DFT results

Calculations on a (010)-oriented surface of La2PdZn [P2_1/m, No. 11] (9.2 Å film) with r2SCAN yield an average DOS within approximately ±0.2 eV of the Fermi level of 0.771 states/eV per atom.
Calculations on a neutral vacant Se site (VSe) in CdS3SeZn3 [Pma2, No. 28] (32-atom cell) with HSE12s yield a theoretical largest spacing between adjacent energy levels near the Fermi level of 2.751 eV and a theoretical HOMO-LUMO gap of 2.751 eV.
With PBEsol, we obtain for W substituting for Ti (WTi) in Mo5Pt2Ti [P-4m2, No. 115] (1 in 4) an average DOS within approximately ±0.4 eV of the Fermi level of 1.018 states/eV per atom.
Calculations on EuGe2Rh2 [I4/mmm, No. 139] with PBEsol yield a lattice parameter a of 4.123 Å, a c-axis lattice parameter of 10.46 Å, a volumetric mass density of 9.392 g/cc, a ⟨dNN⟩ of 2.589 Å and a shortest interatomic distance d_min of 2.436 Å. As measured, it has a = 4.164, c = 10.601 Å (CeAl2Ga2 type).
With WC, we obtain for Cu2S3Zr [C2/m, No. 12] (remark: doubtful) a hole effective mass (harmonic mean over directions) of 0.838 m_e.
Calculations on Bi2CoHf3ScZr2 [Ama2, No. 40] with r²SCAN+rVV10 yield an E_form of -0.37 eV atom⁻¹.
Calculations on a (100)-oriented surface of AuLa4Ru [C2/c, No. 15] (8.3 Å film) with vdW-DF2 yield a vacuum work function of 1.80 eV.
With r2SCAN, we obtain for Ga3Rh2RuSc3 [P-62m, No. 189] an E_form of -0.83 eV atom⁻¹.
Calculations on a (10-10)-oriented surface of AgCu2Sb2Sr [P-3m1, No. 164] (15.2 Å film) with SOGGA (remark: doubtful: it includes the strain energy of another functional's geometry) yield a γ_surf of 0.90 J/m2.
With HSE12, we obtain for a sheet of In2Te5(II) [C2/c] (2 layers) a theoretical smallest direct gap of 1.818 eV.
Calculations on a (110)-oriented film of HfIrSn (about 9 Å thick, with Co for the outermost Ir) with PBEsol yield a vacuum work function of 3.91 eV.
Calculations on the (100) surface of CoNi3 [Imm2] (4.9 Å film) with LDA yield a net spin moment of 0.97 μ_B/atom.
With PBEsol, we obtain for Au4GeSb2Sn [Imma, No. 74] a lattice parameter a of 8.123 Å, a lattice constant b of 11.14 Å, a c-axis lattice parameter of 7.655 Å, a volumetric mass density of 11.73 g/cc, a ⟨dNN⟩ of 2.736 Å and a mean separation ⟨d⟩ between germanium and its 6 closest neighbors of 2.688 Å.
With SevenNet-0 (machine-learned potential), we obtain for AuBi6Pd3Sb2 [R-3, No. 148] a lowest optical-branch frequency at the BZ center (negative for an imaginary mode) of 16.26 cm-1.
Calculations on Mg3Pd5AuZn3 [Imm2] with optB88-vdW (remark: doubtful: it includes the strain energy of another functional's geometry) yield an E_form of -0.55 eV atom⁻¹.
Calculations on Ta substituting for W (TaW) (site 1 of 2) in MoS8SnW2 [Pmm2, No. 25] (1 in 4) with PET-OMAD-S (machine-learned potential) (remark: doubtful: it includes the strain energy of another functional's geometry) yield a substitutional energy of -1.15 eV.
Calculations on Ag3S8Ti3 [R-3m, No. 166] with r2SCAN yield a maximum phonon frequency at Γ (simulation cell) of 368.5 cm-1.
With PBEsol, we obtain for a neutral Te antisite on the Se site (TeSe) in Fr3SeTe [P-6, No. 174] (30-atom cell) a theoretical largest spacing between adjacent energy levels near the Fermi level of 0.782 eV and a theoretical HOMO-LUMO gap of 0.782 eV.
Calculations on a (010)-oriented film of Ag3Pt (about 8 Å thick ({110} on the underlying cubic axes), with Au for the outermost Ag) with HSE06 yield an average DOS within approximately ±0.2 eV of the Fermi level of 0.201 states/eV per atom.
Calculations on Ca2IrSn8 [P4/mmm] with LDA yield an average DOS within approximately ±0.4 eV of the Fermi level of 0.411 states/eV per atom.
With r2SCAN, we obtain for Zr substituting for Hf (ZrHf) in Hf2Si [I4/mcm, No. 140] (1 in 16) an average DOS within approximately ±0.4 eV of the Fermi level of 0.403 states/eV per atom.
With SevenNet-l3i5 (machine-learned potential), we obtain for FeB-type HfSi a volume per atom of 17.2 A^3/atom. In the lab, it shows a volume of 16.97 Å³/atom (diffraction).
With rVV10, we obtain for a sheet of Ta7Se12 [C2/m] (2 layers) a vacuum work function of 5.45 eV.
Calculations on Ge substituting for Sn (GeSn) in Au2BaSn [P6_3/mmc, No. 194] (1 in 8) with r2SCAN yield an average DOS within approximately ±0.4 eV of the Fermi level of 0.451 states/eV per atom.
Calculations on CoCu4Pt [P-3m1, No. 164] with r²SCAN+rVV10 yield a net spin moment of 0.30 μ_B/atom.
Calculations on Co12NiPtRh2 [I4/mmm, No. 139] with r2SCAN (remark: doubtful: it includes the strain energy of another functional's geometry) yield a ΔH_mix relative to RhCo6Pt (P4/mmm) and RhCo6Ni (P4/mmm) of 5.399 meV atom⁻¹.
With rMS-RPBEl, we obtain for Cu substituting for Al (CuAl) (11-fold site) in Al8Ni6Zn [R-3, No. 148] (1 in 16) (remark: doubtful: it includes the strain energy of another functional's geometry) a substitutional energy of 1.43 eV.
Calculations on Zr2PtSi2Ge [Pmn21] with PBEsol yield a volume per atom of 16.4 A^3/atom.
With r2SCAN, we obtain for Ge2Si4Ta2Ti [P1, No. 1] a volumetric mass density of 8.311 g/cc, a ⟨dNN⟩ of 2.584 Å, a lattice parameter a of 4.808 Å, a lattice constant b of 4.820 Å, a c-axis lattice parameter of 6.637 Å and a mean separation ⟨d⟩ between germanium and its 10 closest neighbors of 2.718 Å.
Calculations on the neutral N interstitial (N_{i}) in AgGe2Y2 [P4/mbm, No. 127] (30-atom cell, from the pure elements) with BEEF-vdW (remark: doubtful: it includes the strain energy of another functional's geometry) yield a formation energy of -0.95 eV.
With HSE06+D3, we obtain for Te substituting for I (TeI) in CaI2 [R-3m, No. 166] (1 in 24) (remark: doubtful: differences from other cells or methods may come from unequal k-meshes, smearings or other settings) a maximum site-projected spin moment of 0.555 Bohr magnetons.
With HISS+SOC, we obtain for a (110)-oriented surface of Cd2MgSe3 [C2/m, No. 12] (11.2 Å film) a valence band maximum below the vacuum level of 5.65 eV.